DFT results

Cu2(NO3)4·5H2O (C2/c) | r²SCAN+U+rVV10 | volume: 9.1 Å³/atom
CaCuLaRh (Amm2) | r2SCAN | volume: 23.9 Å³/atom
Zr3Mn8Zn (P3m1) | r2SCAN | volume: 16.0 Å³/atom
BaPuO3 (Pm-3m) | r2SCAN | volume: 17.0 Å³/atom [lab value: BaPuO3 (Pnma): volume = 16.84 Å³/atom (diffraction)]
Ga₅In₂Zn₄ (C2/m) | r2SCAN | volume: 19.0 Å³/atom
Ge₂PdRh (P2₁/m) | r2SCAN | volume: 15.6 Å³/atom
Ba₄Ga₃Sn (Pmm2) | r2SCAN | volume: 36.8 Å³/atom
Fe₂S₃Sb (Pm) | r2SCAN | volume: 16.0 Å³/atom